Calculated properties

compound & symmetry & system & functional & remark & ΔEf [eV per atom] & experiment \\
\hline
orthorhombic Si₆Ta₂W & C222 & - & optB88-vdW & doubtful: it includes the strain energy of another functional's geometry & -0.3 & - \\
Ag3Al4 & I4/mmm & - & PET-OMAD-S (machine-learned potential) & - & 0.0 & - \\
trigonal CSn₃ & P3m1 & - & TPSS & - & 0.5 & - \\
tetragonal BaInP₂Rb & P-4m2 & - & PET-MAD-S 1.6 (machine-learned potential) & - & -0.5 & - \\
trigonal AlAsInP & P3m1 & - & PET-OMat-S (machine-learned potential) & - & -0.3 & - \\
ordered In₀.₅Ga₀.₅Te & - & freestanding sheet & MACE-MPA-0+D3(BJ) (machine-learned potential) & - & -0.2 & - \\
tetragonal Ba₃Hf₂O₉Pb & P4/mmm & - & r2SCAN & - & -3.1 & - \\
hexagonal Al₅Mo & P6₃22 & - & r2SCAN & - & -0.3 & - \\
ZrTaSiGe & Pmm2 & - & PW91 & doubtful: it includes the strain energy of another functional's geometry & -0.3 & - \\
monoclinic Ge₂MoSi₂W & Cm & - & PET-OMat-S (machine-learned potential) & - & -0.2 & - \\
RuFe2Co & P4/mmm & - & SCAN & doubtful: it includes the strain energy of another functional's geometry & -0.1 & - \\
orthorhombic CS₂Ta₃ & Amm2 & - & rVV10 & doubtful: it includes the strain energy of another functional's geometry & -0.4 & - \\
SnSb2S2Te2 & I-4m2 & - & SCAN & doubtful: it includes the strain energy of another functional's geometry & 0.0 & - \\
L12 Pt3Ga & Pm-3m & - & PET-MAD-S 1.6 (machine-learned potential) & - & -0.5 & formation enthalpy = -165 kJ/mol (powder, direct synthesis calorimetry at 1373 K) \\
tetragonal O₆ReW & P4/mmm & initial space group P4/mmm & PBEsol & - & -1.9 & - \\
orthorhombic Cs₂LiTe₃ & Cmcm & - & r2SCAN & doubtful: it includes the strain energy of another functional's geometry & -0.9 & - \\